Calculated properties

WC run on InCu3O2 (space group R-3m) finished: atomic volume = 15.4 Å³ per atom
PET-MAD-S 1.6 (machine-learned potential) run on SrPbCl4 (space group R-3m), +1.5% uniaxial strain along [11-20] finished: atomic volume = 28.7 Å³ per atom
GGA-PBE run on MnNiP (space group P-62m) finished: atomic volume = 11.4 Å³ per atom
PET-OMAD-S (machine-learned potential) run on delta-WN (space group P-6m2), -0.75% biaxial strain in the (0001) plane finished: atomic volume = 10.0 Å³ per atom [measured: unstrained WN (P-6m2): volume = 10.23 Å³/atom (diffraction)]
PBEsol+D3 run on CdZnTe2 (space group P3m1), biaxial ε_∥ = +0.75%, (0001) plane finished: atomic volume = 30.2 Å³ per atom
PET-OMat-S (machine-learned potential) run on LaScAl2O6 (space group Imm2), under uniaxial strain of +1.5% in the [001] direction finished: atomic volume = 10.6 Å³ per atom
r²SCAN run on zinc-blende SiGe finished: atomic volume = 21.4 Å³ per atom
GGA-PBE run on MnCuZnAl (space group P4mm) finished: atomic volume = 13.2 Å³ per atom